{"formula": "Na6PBi", "sg": "P-6m2", "xc": "PBE", "remark": "doubtful", "Hill-averaged shear modulus GH [GPa]": 9.17, "modulus of elasticity (Hill average) [GPa]": 23.93, "stiffness matrix element C11 [GPa]": 35.04, "stiffness matrix element C12 [GPa]": 21.66, "stiffness matrix element C13 [GPa]": 5.17, "stiffness matrix element C33 [GPa]": 50.50}
{"formula": "elemental selenium", "sg": "R-3", "xc": "r2SCAN+D3(BJ)", "V/N [Å³ per atom]": 27.3, "experimental value": "volume = 27.51 Å³/atom (diffraction)"}
{"formula": "MgZn₂PAs", "sg": "P3m1", "xc": "PBEsol", "formation enthalpy [eV atom⁻¹]": -0.34}
{"formula": "TmCo₄Sn₈", "sg": "I4/mmm", "xc": "PBE", "unit cell dimension a [Å]": 9.420, "unit-cell parameter c [Å]": 5.791}